First-principles data

Compound	Space group	System	Method	Calculated energy gap [eV]	experimental value
SnSiGe2O8	C2/m	C2/m order with 33% unlike pairs	LDA	1.66	-
LiNbO3	C2/m, no. 12	-	PBEsol	3.64	LiNbO3 (R3c): band gap = 4.0 eV (approximate value)
Cu2GaAlO4	P-3m1, no. 164	-	GW (G₀W₀@PBE)	2.59	CuAl0.5Ga0.5O2 (alloy, R-3m): band gap = 2.84 eV (optical absorption)
CsHgF3	Pm-3m, no. 221	at the lattice parameters of CsPbF3	HSE06@PBE	2.55	-